## fluorite-type CoSi2 (space group Fm-3m), +4.5% shear strain between [001] and [110]
PET-MAD-S 1.6 (machine-learned potential) results
energy relative to the unstrained structure: 6.842 meV atom⁻¹
τ$_{shear}$: 3.969 GPa

## Al1 Ca1 Ge1 (space group P$\bar{6}$m2, hexagonal)
GGA-PBEsol results
remark: doubtful: the smearing may have much effect on the result
frequency of the lowest Γ-point optical mode (negative values denote imaginary frequencies): 44.18 cm⁻¹

## Ga2 In1 Lu1 O6 (space group P$\bar{3}$m1, trigonal)
SevenNet-l3i5 (machine-learned potential) results
remark: without LO-TO splitting
highest-frequency Γ mode without LO–TO splitting: 641 cm⁻¹

## NiAs-type TiS
PW91 results
N(E) within ~0.2 eV of E$_F$: 0.567 states/eV per atom
average band velocity magnitude at E$_F$: 2.799 10⁵ m/s

## Bi1 Sc1 Se1 Te2, 2D sheet, uniaxial strain of +4.8% parallel to the shortest primitive vector
CHGNet 0.3.0 (machine-learned potential) results
energy relative to the unstrained structure: 4.035 meV atom⁻¹
uniaxial membrane stress (negative in compression): 0.944 N/m

## Hf1 N2 Ta1 (space group P$\bar{6}$m2, hexagonal)
GGA-PBEsol results
formation energy: -1.59 eV per atom

## Co1 Cu2 Ni2 (space group I4/mmm, tetragonal)
WC results
net magnetization: 0.55 μB per atom

## zinc-blende BP, +0.75% (001) biaxial strain
GGA-PBEsol results
remark: without LO-TO splitting
highest-frequency Γ mode without LO–TO splitting: 818 cm⁻¹
experiment: unstrained BP (zinc blende, F-43m): highest zone-centre phonon = 794 cm⁻¹ (300 K, Raman scattering)

## Cr2AlO4 (space group I41/amd)
GGA-PBE results
max. atomic spin moment m$_s$: 2.662 Bohr magnetons

## Sn2CO6 (space group C2)
LDA results
calculated lowest direct bandgap: 2.235 eV

## Cd1 Mg1 S2 (space group I$\bar{4}$2d, tetragonal)
GGA-PBEsol results
bulk modulus: 60 GPa

## Sn2SSe (space group R-3m), -1.5% biaxial strain in the (11-20) plane
PET-OMat-S (machine-learned potential) results
average volume per atom: 25.9 Å³/atom

## Ag4CuAl5 (space group P-6m2), at 3 GPa
GGA-PBEsol results
relative change in volume ΔV/V$_0$: -2.533 %

## ice VIII (H$_2$O), +3.6% shear, axes [110] and [001]
PBE+D3(BJ) results
electron effective mass: 0.45 m0

## Br1 Cs1 (space group F$\bar{4}$3m, cubic)
MACE-MPA-0+D3(BJ) (machine-learned potential) results
E − E$_{rocksalt}$: 160.2 meV atom⁻¹

## InNbN2Br2, sheet
GGA-PBE results
remark: doubtful
electron affinity: 4.66 eV

## Pb2TiSnO6 (space group Pmm2), at 6 GPa
PW91 results
calculated E$_{gap}$: 2.46 eV

## Bi1 Sb1 (space group R3m, rhombohedral)
GGA-PBE results
G$_H$: 17.30 GPa
E$_{Hill}$: 43.95 GPa
energy relative to the P21/m phase: -15.70 meV atom⁻¹

## SnSeTe (space group P3m1), -1% biaxial strain in the (0001) plane
PBE+D3(BJ) results
remark: doubtful
cell length c: 5.592 angstrom
longest Te–neighbour distance in the first coordination sphere: 3.234 angstrom
(0001) out-of-plane strain: 1.785 %

## MnFeNi6 (space group P4/mmm)
PET-OMat-S (machine-learned potential) results
remark: without LO-TO splitting
highest-frequency Γ mode without LO–TO splitting: 283 cm⁻¹

## Al4 Co1 Ir2 Rh1 (space group P4/mmm, tetragonal)
RPBE results
remark: doubtful: it includes the strain energy of another functional's geometry
formation energy: -0.89 eV per atom

## Ge5 Si3 (space group P$\bar{4}$3m, cubic)
PET-OMat-S (machine-learned potential) results
frequency of the lowest Γ-point optical mode (negative values denote imaginary frequencies): 89.06 cm⁻¹

## Br1 Cl1 Cs1 Li1 (space group R3m, rhombohedral), at p = 0.5 GPa
GGA-PBE results
electron effective mass: 0.42 m0

## Ca2 H3 O6 P1 (space group P$\bar{6}$2m, hexagonal)
HSE06@PBE results
calculated lowest direct bandgap: 3.425 eV